First-principles data

compound & space group & method & remark & volume [Å³ per atom] & lab value \\
\hline
cubic AlPt$_3$ & - & PET-OMat-S (machine-learned potential) & - & 15.0 & - \\
tetragonal W$_2$MgCaO$_8$ & I$\bar{4}$ & hybrid DFT (HSE06) & - & 12.1 & - \\
tetragonal GaCoMn & I4mm & DFT (PBEsol) & - & 12.1 & - \\
rhombohedral Co$_3$Fe$_3$Mn & R3m & MEAM (force field) & - & 11.6 & - \\
OsInO4 & P21/c & DFT (PBEsol) & doubtful & 11.8 & - \\
delafossite CuGaO2 & R-3m & SevenNet-0 (machine-learned potential) & - & 11.3 & volume 11.32 Å³/atom (diffraction) \\
hexagonal Pb$_2$MnZr$_6$ & P$\bar{6}$2m & HISS & - & 22.0 & - \\
zinc-blende BiIn & - & DFT (r2SCAN) & - & 38.6 & BiIn (P4/nmm): volume 29.88 Å³/atom (diffraction) \\